Simulation summary

According to RPBE, orthorhombic CrAs (-2.4% equibiaxial strain in (100)) has a calculated band gap of 0.00 eV. Experimentally, unstrained CrAs (Pnma) has a band gap of 0 eV (a metal, no gap).
At the HSE06@PBE level, In₂GaP₃ (Imm2) (uniaxially strained by +1.6% along [010]) shows a calculated smallest direct gap of 1.539 eV.
According to r2SCAN meta-GGA, TaNbN₂ (P3m1) (under an applied pressure of 2.5 GPa) has a lattice constant a of 3.142 Å, a lattice constant c of 18.14 Å, a density of 9.695 g/cm³, a mean distance to the nearest neighbour of 1.967 Å, a shortest distance from N to its first shell of neighbours of 1.952 Å and a longest distance from N to its first shell of neighbours of 2.109 Å.
According to rev-vdW-DF2, Ge₂SbBiTe₅ (P3m1) has a formation energy of -0.14 eV per atom.